Simulation summary

Formula & Symmetry & System & Method & Remark & Result & experiment \\
\hline
CrCoCsF6 & Imma & - & r²SCAN+U & - & density 4.25 g/cm³; energy above competing phases -24 meV/atom & - \\
UNS & P4/nmm & compare: unasked & DFT (LDA) & - & volume in LDA 14.74 Å³ per atom; formation energy in LDA -1.654 eV per atom; largest moment on an atom in LDA 0.73 μB & - \\
Au2Cs2BrCl5 & Cmmm & - & r²SCAN+rVV10 & - & energy of formation -1.27 eV per atom & - \\
ferric oxyhydroxide & P2/c & - & r²SCAN+rVV10 & - & density 4.16 g/cm³; energy above competing phases 66 meV/atom; cohesive energy 4.66 eV/atom & FeO2H (α, goethite, Pnma): density = 4.26 g/cm³ \\
silicon dioxide & Fd-3m & - & DFT-r2SCAN & - & energy of formation -3.00 eV per atom & formation enthalpy = -216.1 kcal/mol (β-cristobalite, 298 K) \\
TiLuNaO4 & P4/nmm & - & DFT-HSE06 & - & energy of formation -3.05 eV per atom & - \\
AgCuRu2O6 & Immm & - & DFT-r2SCAN & - & largest atomic moment 1.01 μB; magnetisation 0.34 T; size of the spin polarisation at Fermi level 99 % & - \\
VCu2KS4 & Ama2 & - & DFT-r2SCAN & - & energy of formation -0.97 eV per atom & - \\
ZnCoW2O8 & P2 & - & r²SCAN+U & - & largest atomic moment 2.61 μB; magnetisation 0.00 T; lead of parallel spins over the best other order -2 meV per magnetic atom & - \\
PdFeRb2F6 & I4/mmm & - & r²SCAN+U & - & largest atomic moment 3.37 μB; magnetisation 0.15 T & - \\
MnS & P3m1 & - & DFT-r2SCAN & - & volume 21.3 Å³ per atom & MnS (F-43m): volume = 21.95 Å³/atom (diffraction) \\
Lu2CdS4 & Fd-3m & - & DFT-r2SCAN & - & density 5.80 g/cm³; energy above competing phases -23 meV/atom; cohesive energy 4.99 eV/atom & density = 5.91 g/cm³ (spinel, X-ray density) \\
ZrCr3Cs2O12 & R32 & - & DFT-r2SCAN & - & volume 17.6 Å³ per atom & - \\
ThCuRbSe3 & Cmcm & - & DFT-r2SCAN & - & net moment 0.00 μB per atom & - \\
EuBeF4 & I41/amd & - & r²SCAN+U, with Eu²⁺ and U = 5 eV & - & position of the lowest empty 4f level by r2SCAN+U 15.6 eV; position of the highest filled 4f level by r2SCAN+U 4.7 eV & - \\
ZnNi2LaSi & I4mm & - & DFT-r2SCAN & - & energy of formation -0.53 eV per atom & - \\
Mn3Ca5As2F10 & Cm & - & r²SCAN+U & the magnetic order is undecided & largest atomic moment 4.25 μB; magnetisation 0.19 T & - \\
manganese gallate & Imma & - & r²SCAN+U & - & density 5.74 g/cm³; energy above competing phases 66 meV/atom & - \\
H6P3O5Cl3 & P1 & - & r²SCAN+D3 & - & theoretical least direct gap 5.24 eV & - \\
silver chromium diselenide & Fd-3m & transition: Curie & r²SCAN fit to orders & - & Curie-Weiss temperature by the fit to orders 213 K & AgCrSe2 (R3m): Curie-Weiss temperature = 75 K (from the magnetic susceptibility, on a single crystal) \\
lithium manganese(III) oxide & Imma & - & r²SCAN+U & - & energy of formation -2.11 eV per atom & LiMnO2 (Pmmn): formation enthalpy = -839.4 kJ/mol (powder, 300 K) \\
MoSCl & P-1 & gap: HSE06, wavelength: 589, thickness: 500 & r²SCAN with independent particles and HSE06's gap, at long wavelengths & - & long-wave refractive index by independent particles 3.14; long-wave birefringence by independent particles 1.039 & - \\
LiFe2F6 & P42/mnm & - & DFT-r2SCAN & - & density 3.92 g/cm³; energy above competing phases -23 meV/atom; cohesive energy 4.51 eV/atom & - \\
Ga3NiS6 & P1 & - & DFT-r2SCAN & - & net moment 0.00 μB per atom & - \\
Ni7Mg2LaB2 & R-3m & - & DFT-r2SCAN & - & net moment 0.00 μB per atom & - \\
Sc2GdO4 & Cmcm & - & DFT-PBE & - & volume 12.3 Å³ per atom & - \\
SrGeTeO6 & P312 & - & mBJ & - & theoretical excess of the least direct gap over the band gap in mBJ 0.18 eV & - \\
VMgNaO4 & Cmcm & - & DFT-r2SCAN & - & energy of formation -2.66 eV per atom & - \\
HP2O2F3 & P-1 & - & r²SCAN+D3 & - & volume 13.8 Å³ per atom & - \\
CoTaO4 & C2/m & - & r²SCAN+U & - & energy of formation -2.31 eV per atom & - \\
K4HfMn2As4 & I-42m & - & r²SCAN+rVV10 & - & theoretical band gap 0.95 eV & - \\
cesium permanganate & I41/amd & - & DFT-r2SCAN & - & volume 19.1 Å³ per atom & CsMnO4 (Pnma): volume = 19.32 Å³/atom (diffraction) \\